Simulation summary

[r2SCAN] Sn2PtSSe5 [Cm] (remark: doubtful): CBM effective mass = 0.49 m_0
[r2SCAN] HfZrO4 [Cmmm], (100) surface, 6.8 Å film: specific surface energy = 0.96 J/m^2
[AM05] LaCuSb2 [P4/nmm], neutral point defect Va(La), cell size N_atoms = 32: density of states N(E) averaged over approximately EF ± 0.4 eV = 0.364 states/eV per atom
[PBEsol] Mo3WGe4Si4 [I4mm]: volume = 14.1 A^3/atom
[PBE+D4] CsRbI2 [R-3m], (11-20) surface, 13.5 Å film: calculated minimum direct energy gap = 3.358 eV
[HSE03] Ag2PdO2 [Immm], (010) face, 11.4 Å thick film: work function Φ = 5.27 eV
[SevenNet-l3i5 (machine-learned potential)] ordered In1.5Ga0.5O3 [R3], neutral point defect Va(In) (site 1 of 3), 40-atom host supercell, chemical potentials taken from the elemental phases: formation energy = 7.87 eV
[RPBE] ScAlO3 [R3c], (11-20) face, 7.6 Å thick film (remark: doubtful: it includes the strain energy of another functional's geometry): specific surface energy = 1.11 J/m^2
[PBE] ordered TlInI0.25Cl0.75Br [I4mm]: harmonic mean of the directional hole effective masses = 0.451 m_0
[PBE] Nb4WCN4 [P3m1], point defect S(N) (site 2 of 4), 1/16 substitution: density of states N(E) averaged over approximately EF ± 0.4 eV = 0.255 states/eV per atom
[PBE] Hf2TiVO8 [Cm]: volume = 13.4 A^3/atom
[PBEsol] Cd5HgSe3Te3 [Cm], (010) face, 13.4 Å thick film: valence band maximum below the vacuum level = 5.32 eV
[rev-vdW-DF2] WPtPd [Imm2]: density of states N(E) averaged over approximately EF ± 0.2 eV = 0.560 states/eV per atom, average Fermi velocity = 5.163 10⁵ m/s
[PBE] ordered Hf0.5Zr0.5 [P-6m2], (11-20) face, 9.6 Å thick film (remark: doubtful): density of states N(E) averaged over approximately EF ± 0.2 eV = 0.890 states/eV per atom
[HSE06] GeSe, sheet: valence band maximum below the vacuum level = 4.41 eV
[PET-OMAD-S (machine-learned potential)] Sc3InN4 [R-3m], (11-20) surface, 4.9 Å film: specific surface energy = 2.69 J/m^2
[HSE06] rutile TiO2 [P42/mnm]: calculated bandgap energy = 3.32 eV [experiment: band gap 3.0 eV (rutile, direct)]
[r2SCAN] CrPS4 [C2/m], free-standing 2D crystal, number of layers: 1: calculated bandgap energy = 1.29 eV [experiment: bulk CrPS4 (C2/m): optical gap 1.4 eV (optical absorption edge)]
[PBE] CdIn2Se4 [I-42m]: E_form = -0.59 eV atom⁻¹
[r2SCAN] In3PAsSb [Cm], point defect S(Sb), doped with 16.7% sulfur: a-axis length = 14.48 Å, lattice constant b = 4.354 Å, unit-cell edge length c = 6.180 Å, average distance from the dopant site to its 4 nearest neighbors = 2.704 Å, lattice volume change on a per-atom basis = -0.599 %
[LDA] ordered Sn0.25Si0.5Ge0.25O2 [P-1] (remark: doubtful: it includes the strain energy of another functional's geometry): excess enthalpy over a mechanical mixture of C2/m SnSi3O8 and C2/m SnGe3O8 = 1.125 meV per atom
[PET-MAD-S 1.6 (machine-learned potential)] ordered Cd0.5Zn0.5Te [P3m1], (11-20) face, 4.5 Å thick film: specific surface energy = 0.23 J/m^2
[PBE] HfSnS2Se2 [P3m1], neutral point defect Va(S) (next to 3 Hf), cell size N_atoms = 24 (remark: doubtful: the moment doesn't fit the electron count, so bands are partly filled on this k-mesh): net spin magnetization integrated over the cell = 1.489 Bohr magnetons, largest atomic spin magnetic moment = 0.441 Bohr magnetons
[RPBE] WMoSi4 [C2/m], (100) surface, 3.9 Å film: density of states N(E) averaged over approximately EF ± 0.2 eV = 1.069 states/eV per atom